According to PET-OMat-S (machine-learned potential), trigonal Ag-In compound Ag2In3 (No. 164) has a formation enthalpy of 0.0 eV per atom.

At the WC level, SbGa2N3 (P3m1) (remark: doubtful: it includes the strain energy of another functional's geometry) shows a formation enthalpy of -0.2 eV per atom.

According to SevenNet-0 (machine-learned potential), monoclinic Al3As2In3Sb4 (No. 8) has a formation enthalpy of -0.2 eV per atom.

At the rVV10 level, monoclinic ordered W0.5Mo0.5O3 (No. 6) shows a formation enthalpy of -2.2 eV per atom.

According to r2SCAN+rVV10, trigonal SSeW (No. 164) has a formation enthalpy of -0.8 eV per atom.

According to MS2, CuPt-ordered In2PAs (R3m) (remark: doubtful: it includes the strain energy of another functional's geometry) has a formation enthalpy of -0.2 eV per atom.

At the LAK level, cubic ordered Hf0.75Zr0.25N (No. 221) (remark: doubtful: it includes the strain energy of another functional's geometry) shows a formation enthalpy of -1.8 eV per atom.

In the lab, Al3Zr (I4/mmm) shows a formation enthalpy of -206 kJ/mol (at 298 K, by solution calorimetry). According to DFT-LDA, D023 Al3Zr (No. 139) (remark: doubtful: it includes the strain energy of another functional's geometry) has a formation enthalpy of -0.5 eV per atom.

At the SCAN level, Ba2STe (R-3m) (remark: doubtful: it includes the strain energy of another functional's geometry) shows a formation enthalpy of -2.2 eV per atom.

At the r²SCAN level, orthorhombic lead gallium oxide PbGa2O4 (No. 40) (remark: doubtful: it includes the strain energy of another functional's geometry) shows a formation enthalpy of -1.9 eV per atom.

According to GGA-PBEsol, trigonal CSi2 (No. 156) has a formation enthalpy of 0.2 eV per atom.

At the optB86b-vdW level, monoclinic ordered Hf0.5Zr0.5ReSi (No. 6) shows a formation enthalpy of -0.8 eV per atom.